Computed values

- W₂ZrTiN₄ (P3m1, no. 156): PBEsol mean atomic volume 10.2 Å^3/atom
- Sc₆WO₁₂ (R-3, no. 148): HISS mean atomic volume 11.2 Å^3/atom [measured: volume = 11.66 Å³/atom (diffraction)]
- Mg₆SSe₅ (C2/m, no. 12): LDA mean atomic volume 19.2 Å^3/atom
- Ag₈In (I4/mmm, no. 139): r²SCAN mean atomic volume 17.8 Å^3/atom
- β-PtO2 (Pnnm), -1.5% uniaxial strain along [001]: PBEsol mean atomic volume 10.6 Å^3/atom
- Ti₃Ir₂Pt (P4/mmm, no. 123), +1.2% biaxial strain parallel to (001): PET-OMAD-S (machine-learned potential) mean atomic volume 14.9 Å^3/atom
- Nb₂PtAl₃ (Cmmm, no. 65), +2% biaxial strain parallel to (001): r²SCAN mean atomic volume 16.1 Å^3/atom
- CdHg3ZnTe5 (Imm2), at 2 GPa: vdW-DF-cx+U mean atomic volume 32.0 Å^3/atom
- Al₄BAs₄Sb (R3m, no. 160): SevenNet-0 (machine-learned potential) mean atomic volume 22.6 Å^3/atom
- β-Nb₂C (P-31m, no. 162): HISS mean atomic volume 13.7 Å^3/atom
- Ga₄P₃As (P3m1, no. 156): r²SCAN mean atomic volume 20.9 Å^3/atom
- GeSi₇ (Cm, no. 8): r²SCAN0 mean atomic volume 20.2 Å^3/atom
- Sn₄TiS₄Se₆ (P3m1, no. 156), +1.5% biaxial strain parallel to (0001): SevenNet-l3i5+D3(BJ) (machine-learned potential) mean atomic volume 23.9 Å^3/atom
- CsRbP₂F₈ (C2, no. 5): SevenNet-l3i5+D3(BJ) (machine-learned potential) mean atomic volume 19.7 Å^3/atom
- Cd₆S₂SeTe₃ (P3m1, no. 156): PET-OMat-S (machine-learned potential) mean atomic volume 31.7 Å^3/atom
- CsRb₂InBr₄ (P2/m, no. 10): r²SCAN mean atomic volume 42.1 Å^3/atom
- ScCuIn (P6₃/mmc, no. 194): HSE06 mean atomic volume 19.0 Å^3/atom
- CoPdCu₂N (P4/mmm, no. 123), -1.5% biaxial strain parallel to (001): PET-OMat-S (machine-learned potential) mean atomic volume 11.2 Å^3/atom
- SnSi3S4Te4 (P1): rVV10 mean atomic volume 30.3 Å^3/atom
- CaRuPdIn (F-43m, no. 216): PET-OMat-S (machine-learned potential) mean atomic volume 18.7 Å^3/atom
- La₄Cu₂O (I4/mmm, no. 139): r²SCAN mean atomic volume 25.6 Å^3/atom
- Sr₂ZnO₂Br₂ (C2/m, no. 12): MACE-MPA-0 (machine-learned potential) mean atomic volume 22.4 Å^3/atom
- LaInSe₂ (P2₁, no. 4): PBE0 mean atomic volume 28.0 Å^3/atom
- ZrSc₂Pt₃Pd₃In₃ (Imm2, no. 44): HSE06 mean atomic volume 17.6 Å^3/atom